First-principles data

Crystal & Space group & System & Theory & Result & experimental value \\
\hline
LiAgTa$_2$O$_6$ & R3 & - & PBEsol & unit cell dimension a 5.344 Å; unit-cell parameter c 13.85 Å; theoretical density 8.326 g/cm^3; mean nearest-neighbour distance 1.998 Å; shortest Ta nearest-neighbour distance 1.937 Å; maximum first-shell bond length around tantalum 2.053 Å & - \\
TaSi2 & Fddd & - & PBEsol & unit cell dimension a 4.764 Å; lattice constant b 8.393 Å; unit-cell parameter c 8.659 Å; theoretical density 9.098 g/cm^3; mean nearest-neighbour distance 2.543 Å; minimum distance from Ta to any other atom 2.602 Å & TaSi2 (hexagonal, P6222): density 9.14 g/cm³ (theoretical density) \\
NaCuZnO$_2$ & I4mm & 7.5 GPa & PBEsol & unit cell dimension a 3.085 Å; unit-cell parameter c 11.83 Å; theoretical density 5.426 g/cm^3; mean nearest-neighbour distance 1.928 Å; Cu-site bond length averaged over the 5 nearest neighbours 2.186 Å & - \\
Al$_3$PAs$_2$ & P3m1 & - & LDA & unit cell dimension a 3.943 Å; unit-cell parameter c 19.32 Å; theoretical density 3.341 g/cm^3; mean nearest-neighbour distance 2.402 Å & - \\
rhombohedral BaTiO$_3$ & R3m & (0001)-plane biaxial strain: -2% & PBE & unit cell dimension a 5.633 Å; unit-cell parameter c 7.137 Å; theoretical density 5.922 g/cm^3; mean nearest-neighbour distance 2.061 Å; shortest Ti nearest-neighbour distance 1.877 Å; maximum first-shell bond length around titanium 1.877 Å & unstrained BaTiO3 (P4mm): density 6.08 g/cm³; unstrained BaTiO3 (R3m): a = 5.655, c = 6.953 Å (diffraction) \\
RhCuAl$_4$ & I422 & - & PBE & unit cell dimension a 6.040 Å; unit-cell parameter c 5.058 Å; theoretical density 4.938 g/cm^3; mean nearest-neighbour distance 2.569 Å; shortest Rh nearest-neighbour distance 2.529 Å; maximum first-shell bond length around rhodium 2.589 Å & - \\
Ti$_2$Mo$_2$CN$_3$ & P3m1 & uniaxial [0001] strain of -1% & PBE & unit cell dimension a 2.896 Å; unit-cell parameter c 11.06 Å; theoretical density 7.061 g/cm^3; mean nearest-neighbour distance 2.155 Å; shortest N nearest-neighbour distance 2.138 Å; maximum first-shell bond length around nitrogen 2.207 Å & - \\
Heusler Ni$_2$MnSn & Fm$\bar{3}$m & (111)-plane biaxial strain: -0.8% & PBEsol & unit cell dimension a 5.940 Å; theoretical density 9.226 g/cm^3; mean nearest-neighbour distance 2.562 Å; shortest Sn nearest-neighbour distance 2.567 Å; maximum first-shell bond length around tin 2.586 Å; (111) out-of-plane strain 0.599 % & unstrained Ni2MnSn (L2_1 Heusler austenite, Fm-3m): a = 6.046 Å \\
B2AlP2As & P3m1 & -1.2% uniaxial strain along [0001] & PBE & unit cell dimension a 3.492 Å; unit-cell parameter c 8.669 Å; theoretical density 3.365 g/cm^3; mean nearest-neighbour distance 2.035 Å; shortest P nearest-neighbour distance 1.947 Å; maximum first-shell bond length around phosphorus 2.104 Å & - \\
stannite Cu$_2$HgSiTe$_4$ & - & uniaxial [110] strain of -0.75% & r2SCAN & unit cell dimension a 6.128 Å; unit-cell parameter c 11.90 Å; theoretical density 6.436 g/cm^3; mean nearest-neighbour distance 2.593 Å; shortest Cu nearest-neighbour distance 2.568 Å; maximum first-shell bond length around copper 2.570 Å & unstrained Cu2HgSiTe4 (stannite, I-42m): a = 6.092, c = 11.831 Å (300 K), density 6.551 g/cm³ (300 K, X-ray) \\
NbV$_2$In & Ama2 & (001)-plane biaxial strain: -0.75% & PBE & unit cell dimension a 5.034 Å; lattice constant b 6.811 Å; unit-cell parameter c 7.754 Å; theoretical density 7.735 g/cm^3; mean nearest-neighbour distance 2.618 Å; shortest Nb nearest-neighbour distance 2.580 Å & - \\
Ca$_2$Mn$_3$Ge$_2$ & Pmma & - & PBE & unit cell dimension a 8.972 Å; lattice constant b 4.175 Å; unit-cell parameter c 7.636 Å & - \\